SeTe$_{3}$VW in P3m1, -1.2% biaxial strain in the (0001) plane by rev-vdW-DF2 => volume per atom 23.6 Å³ per atom
CoFeNi in I4mm, at 16 GPa by PBE => volume per atom 10.4 Å³ per atom
CuNi$_{2}$Ru$_{2}$ in C2/m, -1.6% biaxial strain in the (100) plane by PBEsol => volume per atom 11.7 Å³ per atom
TiZrNbHfO8 in I-4, no. 82, (001)-plane biaxial strain: +1.2% by PBE => volume per atom 11.3 Å³ per atom
Sn2SiC in R3m, at 2 GPa by r2SCAN+rVV10 => volume per atom 19.3 Å³ per atom
Co$_{2}$NiSi$_{6}$ in P$\bar{3}$m1, at 16 GPa by PBEsol => volume per atom 11.7 Å³ per atom
MgS$_{4}$SeZn$_{4}$ in R3m, +1.5% uniaxial strain along [0001] by MACE-MPA-0 (machine-learned potential) => volume per atom 21.7 Å³ per atom
ordered Ga$_{0.5}$Al$_{0.5}$As in P3m1, P3m1 order with 33% unlike pairs by PBE => volume per atom 23.7 Å³ per atom
CaIn$_{2}$Si$_{2}$ in P4mm by PBEsol => volume per atom 27.1 Å³ per atom
Al$_{2}$As$_{6}$GaIn$_{3}$ in P3m1 by PET-OMAD-S (machine-learned potential) => volume per atom 25.5 Å³ per atom
As$_{3}$Ga$_{5}$N$_{2}$ in Imm2, at 12 GPa by r²SCAN => volume per atom 15.8 Å³ per atom
NiRu$_{3}$Si$_{8}$ in Pm$\bar{3}$m by PBEsol => volume per atom 14.3 Å³ per atom
ordered Sn$_{0.25}$Ge$_{0.75}$Te in Pm by rev-vdW-DF2 => volume per atom 29.1 Å³ per atom
Co$_{4}$N in Pm$\bar{3}$m by PBE => volume per atom 10.3 Å³ per atom
B$_{5}$GaP$_{6}$ in Cm, +0.75% biaxial strain in the (001) plane by MACE-MPA-0 (machine-learned potential) => volume per atom 13.0 Å³ per atom
CCu$_{6}$Se in P$\bar{6}$m2 by PBEsol => volume per atom 12.4 Å³ per atom
ordered Sn$_{0.25}$Ge$_{0.125}$Si$_{0.625}$ in R3m by PBE => volume per atom 24.6 Å³ per atom
O$_{2}$PbSTi in P4/mmm, at 2.5 GPa by PBE => volume per atom 15.4 Å³ per atom
ordered W$_{0.5}$Mo$_{0.5}$N in P6$_{3}$/mmc, +1.6% biaxial strain in the (0001) plane by PBE => volume per atom 10.4 Å³ per atom
Au2ZnGeS4 in I-42m by SevenNet-l3i5+D3(BJ) (machine-learned potential) => volume per atom 21.4 Å³ per atom
CuNi in Pm$\bar{3}$m by PET-OMat-S (machine-learned potential) => volume per atom 11.2 Å³ per atom
B1 HNa, +1% biaxial strain in the (001) plane by PBEsol => volume per atom 14.0 Å³ per atom; vs measured: unstrained HNa (Fm-3m): volume = 14.53 Å³/atom (diffraction)
Cu$_{2}$In$_{2}$SbSn in P$\bar{4}$m2, +4.5% biaxial strain in the (001) plane by PBEsol => volume per atom 22.5 Å³ per atom
Cu5FBr4 in I4/mmm, at 9 GPa by GFN1-xTB (tight binding) => volume per atom 17.5 Å³ per atom